DFT results

With PBEsol, we obtain for a (1 1 0) slab of B2 MgAg (Pm-3m) (13.9 Å film) a work function of 4.13 eV. With PBE, we obtain for a (0 0 1) slab of OsSbSe (P2_1/c) (8.9 Å film) a work function of 4.59 eV. With LDA, we obtain for a (0 1 0) slab of HfZr2CN2 (Imm2) (9.2 Å film) a work function of 2.69 eV. With LDA, we obtain for a (010) slab of InSb (about 9 Å thick, with As for the outermost Sb) a work function of 4.63 eV. Calculations on a sheet of TaSe2 (P63/mmc) (3 layers) with LDA yield a work function of 5.68 eV. Measurements on TaSe2 (P63/mmc) find a work function of 5.5 eV (film, 4 layers, in-situ ultraviolet photoemission). Calculations on the (0001) surface of trigonal Te (P3121) (13.9 Å film) with HSE06 yield a work function of 4.75 eV. Measurements on Te (P3121) find a work function of 4.8 eV (approximate value). Calculations on a (11-20) slab of Ca2N (R-3m) (9.0 Å film) with PBE yield a work function of 2.34 eV. Experimentally, Ca2N (R-3m) has a work function of 2.6 eV (photoemission). With PBEsol, we obtain for iron at the chromium position (Fe_Cr) in a sheet of CrMn2O6 (1 in 4) a work function of 7.29 eV. Calculations on a (0001) slab of Ag (about 10 Å thick, with In for the outermost Ag) with RPBE+D3+SOC (remark: doubtful) yield a work function of 3.67 eV. With LDA, we obtain for a (0 0 1) slab of B20 CrSi (6.8 Å film) (remark: doubtful) a work function of 4.63 eV. Experimentally, CrSi (P213) has a work function of 3.47 eV (298 K). With BLYP, we obtain for a (1 0 0) slab of ZrPtSi2 (Pmn2_1) (8.2 Å film) a work function of 3.80 eV. Calculations on the (101) surface of theta-Al2Cu (I4/mcm) (7.6 Å film) with PBE yield a work function of 4.45 eV.